Calculated properties

Formula, Symmetry, Method, Volume per atom [Å3/atom], experiment
wolframite-type ScTaO₄, P2/c, PBE, 11.9, -
MgAl₂, I4₁/amd, r2SCAN, 17.8, -
Tl₂Cu₂SiSe₄, Ibam, r2SCAN+rVV10, 23.1, -
FeF₃, P6₃/mcm, r2SCAN+U, 14.1, FeF3 (R-3c): volume = 12.98 Å³/atom (diffraction)
Co₂WCl₇, P2/c, r2SCAN+U+rVV10, 25.9, -
VCrBe₄, F4̄3m, r2SCAN, 9.6, -
TiNb, Cmmm, PBE, 17.6, -
Th(TeO₃)₂, P2₁/c, r2SCAN, 16.3, -
YMnCu, Imma, r2SCAN, 18.4, -
Cs₂PdBr₅, I4/mmm, HSEsol, 36.8, -
Rb3HgCl5, Fm-3m, r2SCAN+rVV10, 39.6, -
Zr₃Si₂B₄, Immm, PBE, 12.9, -
Cs2SnGeI6, Fm-3m, r2SCAN+rVV10, 43.7, -
Cs2Li2Al3Cl13, P1, r2SCAN+rVV10, 27.1, -
Ce3TiBi5, P63/mcm, r2SCAN+rVV10, 28.6, -
MgCoN, P42/mmc, r2SCAN, 12.2, -
LuRh(BO₃)₂, R3̄, r2SCAN+rVV10, 10.1, -
Tl₃PS₄, P6₃, r2SCAN, 30.1, Tl3PS4 (Pnma): volume = 26.53 Å³/atom (diffraction)
Co2F7, Cm, r2SCAN+U, 14.3, -
Co2IBr2Cl, P2221, r2SCAN+U+rVV10, 29.9, -
CsZnSb, P6̄m2, r2SCAN+rVV10, 35.5, -
SrGa₂Te₄, I422, r2SCAN+rVV10, 32.6, SrGa2Te4 (Cccm): volume = 32.54 Å³/atom (diffraction)
MnMoO₄, I4₁/a, r2SCAN+U, 11.5, MnMoO4 (C2/m): volume = 14.23 Å³/atom (diffraction)
LiLaSnP₂, I4̄m2, r2SCAN, 21.6, -
FeRuF₆, P1̄, PBE+U, 14.1, -
S2O3Cl3, C2, r2SCAN+D4, 21.9, -
CsTlMnCl₆, F4̄3m, r2SCAN+U, 30.2, -
YNi₂Zn, Pmma, r2SCAN, 15.9, -
GeAs₂Te₄, C2/m, vdW-DF3-opt2, 28.3, -
CdAs2O6, P-31m, r2SCANh, 11.0, "volume = 10.91 Å³/atom (293 K, diffraction)"
Ra₂ZrTiO₆, Pmm2, r2SCANh, 14.4, -
NiRe2O8, P-3m1, r2SCAN+rVV10, 15.0, -